Computed values

La$_2$Mg$_3$Cd$_5$ in Amm2
functional: PBEsol
average distance from Mg to its 5 nearest neighbors: 2.793 Å

D022-TiGa3 in I4/mmm, (100) surface, 7.6 Å film
functional: PET-OMat-S (machine-learned potential)
surface formation energy: 1.35 J/m2

gamma-nickel
functional: PET-OMat-S (machine-learned potential)
mean atomic volume: 10.8 Å^3/atom
lab value: volume = 10.94 Å³/atom (diffraction)

Hf$_3$Ge$_2$ in P4/mbm, Va$_{Ge}^{0}$, in the germanium-rich limit, using a cell of 30 atoms
functional: MACE-MPA-0 (machine-learned potential)
formation energy E$_f$: 2.93 eV

rock-salt lithium chloride (110), film thickness 9.0 Å
functional: LDA
VBM depth below vacuum: 6.71 eV

cesium triiodide (CsI$_3$) in Pnma, (001) surface, film thickness 10.5 Å
functional: PW91
remark: doubtful: it includes the strain energy of another functional's geometry
surface formation energy: 0.07 J/m2

matlockite-type barium hydride chloride (100), film thickness 11.1 Å
functional: rSCAN
calculated smallest valence-to-conduction band gap at the same k-point: 3.973 eV

PtNiSi$_2$ (010) in Pmc2$_1$, film thickness 5.8 Å
functional: PBEsol
average DOS within approximately ±0.2 eV of the Fermi level: 0.603 states/eV per atom

CrB-type strontium monosilicide in Cmcm
functional: PBE
average DOS within approximately ±0.2 eV of the Fermi level: 0.379 states/eV per atom
average electron speed at the Fermi level: 3.842 10⁵ m/s

ScCdInO$_4$ in R3m, Pb$_{In}$, 1-in-4 replacement
functional: PBEsol
remark: doubtful
M$_{tot}$ per cell: 0.001 μ_B
highest spin moment of any atom: 0.000 μ_B

Ge$_5$Si$_7$ in Cm, Va$_{Ge}^{0}$ (site 5 of 5), supercell size: 36 atoms
functional: PBEsol
calculated HOMO-LUMO energy gap ΔE$_{HL}$: 0.000 eV

In$_4$GaAs$_2$Sb$_3$ in Cm, In$_{As}^{0}$ (site 2 of 2), 30 atoms per supercell, pure elements as reference
functional: LDA
remark: doubtful: it includes the strain energy of another functional's geometry
formation energy E$_f$: 1.53 eV

Lu2CdS4 in I41/amd, In substituting for Lu, 1 in 8
functional: PBEsol
unit cell dimension a: 7.744 Å
lattice parameter c: 10.94 Å
mean dopant-site bond length (CN = 6): 2.633 Å
change in average atomic volume: -0.170 %

6H-CdI2 in P3m1, sheet, 4 layers
functional: PBE
calculated electronic band gap: 2.27 eV
lab value: bulk CdI2 (hexagonal): band gap = 3.47 eV

AuZnPt$_4$ in Pm
functional: PBEsol
unit cell dimension a: 4.759 Å
b-axis lattice constant: 4.617 Å
lattice parameter c: 4.763 Å
density ρ: 19.09 g/cm^3
average nearest-neighbor distance ⟨d$_{NN}$⟩: 2.735 Å
average distance from Zn to its 12 nearest neighbors: 2.775 Å

Mn$_4$Cu (10-11) in R-3m, film thickness 8.5 Å
functional: r²SCAN
remark: doubtful: it includes the strain energy of another functional's geometry
surface formation energy: 3.12 J/m2

Cs$_4$SnPb$_3$F$_{12}$ in Im-3m
functional: HSE06@PBE
calculated electronic band gap: 3.12 eV

niobium dioxide (NbO$_2$) in P6$_3$/mmc, two-dimensional structure, 1 monolayer
functional: PBE+D3(BJ)
formation energy from the elements: -2.19 eV atom⁻¹

MoWS2Se2 in P3m1, As substituting for Se (next to 3 Mo), 1 in 8
functional: LDA
remark: doubtful: it includes the strain energy of another functional's geometry
ΔE$_{sub}$: 1.35 eV

AlGaP$_2$ in P-4m2, N$_{P}$, 1-in-16 replacement
functional: MACE-MPA-0 (machine-learned potential)
ΔE$_{sub}$: 0.16 eV

InAlAsSb (11-20) in R3m, film thickness 8.8 Å
functional: PBEsol
electron affinity χ: 3.95 eV

In$_3$Se$_2$S in Cm
functional: PET-OMat-S (machine-learned potential)
remark: doubtful: it includes the strain energy of another functional's geometry
formation energy from the elements: -0.51 eV atom⁻¹

LaYTa$_2$O$_8$ in P1
functional: GW (G0W0@PBE)
calculated electronic band gap: 4.28 eV

B2 IrGa, Si$_{Ga}$, 1-in-16 replacement
functional: PBE
remark: doubtful: it includes the strain energy of another functional's geometry
ΔE$_{sub}$: 0.20 eV